[r²SCAN] Li2Ca3MgSi2N6 (C2/m, no. 12): volume = 11.9 Å³/atom
[r²SCAN] NiIr (Cm, no. 8): volume = 12.6 Å³/atom
[r²SCAN] Ba7Au4O (C2/m, no. 12): volume = 36.6 Å³/atom
[r²SCAN] DyPt2Ge2 (P4/nmm, no. 129): volume = 18.4 Å³/atom
[r²SCAN] Fr4Be3O5 (C2/c, no. 15): volume = 19.9 Å³/atom
[r²SCAN+rVV10] Cs3Cu2HgCl9 (P-3m1, no. 164): volume = 25.3 Å³/atom
[r²SCAN] Sc4MnZn (P-1, no. 2): volume = 21.0 Å³/atom
[r²SCAN] MoSb2 (Cmc21, no. 36): volume = 21.8 Å³/atom
[r²SCAN] CaIrPd (Imma): volume = 18.2 Å³/atom
[r²SCAN] RbHSO4 (rubidium hydrogen sulfate) (Pc, no. 7): volume = 14.9 Å³/atom; vs measured: RbHSO4 (P21/c): volume 15.04 Å³/atom (diffraction)
[r²SCAN] TbNi4Au (F-43m, no. 216): volume = 13.8 Å³/atom
[r²SCAN] InSn4 (Cmmm, no. 65): volume = 27.4 Å³/atom
[r²SCAN+rVV10] Cs5Ti2S6 (C2/c, no. 15): volume = 37.3 Å³/atom
[r²SCAN] ScPt2Si3 (C2/m, no. 12): volume = 15.9 Å³/atom
[r²SCAN] Ca2Co5B4 (Fmmm, no. 69): volume = 11.2 Å³/atom
[r²SCAN] Li5HgCd4 (P4/mmm): volume = 17.8 Å³/atom